First-principles data

[DFT-r2SCAN] Cs3 H4 Rb1 (Pm-3m): average high-frequency dielectric constant = 2.811, orientationally averaged refractive index in the long-wavelength limit = 1.677, birefringence (ne − no) = 0.000
[DFT-PBEsol] Mg3 S1 Se2 (Cmc2_1): average high-frequency dielectric constant = 4.539, orientationally averaged refractive index in the long-wavelength limit = 2.131
[DFT-PBEsol] SnSi3O8 (C2): average high-frequency dielectric constant = 2.542, orientationally averaged refractive index in the long-wavelength limit = 1.594
[DFT-PBEsol] Al1 B1 P2 (P-4m2) (remark: doubtful): average high-frequency dielectric constant = 10.23, orientationally averaged refractive index in the long-wavelength limit = 3.198
[DFT-PBE] Ba1 Hf2 O6 Sr1 (Cmmm): average high-frequency dielectric constant = 4.505, orientationally averaged refractive index in the long-wavelength limit = 2.122
[DFT (LDA)] LiNbO3-type MgSiO3: average high-frequency dielectric constant = 3.394, orientationally averaged refractive index in the long-wavelength limit = 1.842, birefringence (ne − no) = 0.011; vs measured: MgSiO3 (Pbca): electronic permittivity 2.69 (along b, 60 K, polarised infrared reflectance); MgSiO3 (enstatite, Pbca): size of the birefringence 0.009 (single crystal, at 589 nm, natural mineral, gamma minus alpha); MgSiO3 (phase not stated): refractive index 1.65 (at 589 nm)
[DFT-PBE] Ba4SnPbO8 (Cmmm): average high-frequency dielectric constant = 4.748, orientationally averaged refractive index in the long-wavelength limit = 2.179
[DFT-r2SCAN] Na2 O4 Se1 (Fddd): average high-frequency dielectric constant = 2.391, orientationally averaged refractive index in the long-wavelength limit = 1.546; vs measured: refractive index 1.52 (powder, at 589 nm, middle principal value, grain immersion)
[DFT-PBE] Br1 Cl1 Na2 (P4/mmm): average high-frequency dielectric constant = 2.695, orientationally averaged refractive index in the long-wavelength limit = 1.642, birefringence (ne − no) = -0.003
[DFT-PBEsol] Cs2KRbS6 (Cm): average high-frequency dielectric constant = 4.135, orientationally averaged refractive index in the long-wavelength limit = 2.034
[DFT-PBEsol] Ge1 Mg2 O6 Ti1 (R3): average high-frequency dielectric constant = 4.521
[DFT-PBEsol] B4 N3 P1 (P-43m): average high-frequency dielectric constant = 6.153
[DFT-PBEsol] LiAgTaNbO6 (R3): average high-frequency dielectric constant = 6.183, orientationally averaged refractive index in the long-wavelength limit = 2.487, birefringence (ne − no) = -0.044
[DFT-r2SCAN] Sc3In2GaN6 (C2/m): average high-frequency dielectric constant = 8.091, orientationally averaged refractive index in the long-wavelength limit = 2.844
[DFT-PBEsol] Br3 Rb1 Zn1 (P6_3/mmc): average high-frequency dielectric constant = 3.565, orientationally averaged refractive index in the long-wavelength limit = 1.888, birefringence (ne − no) = 0.061
[DFT-PBE] Nb2O5 (C2/m): average high-frequency dielectric constant = 4.211, orientationally averaged refractive index in the long-wavelength limit = 2.052; vs measured: Nb2O5 (B, C2/c): refractive index 2.64 (at 632.8 nm)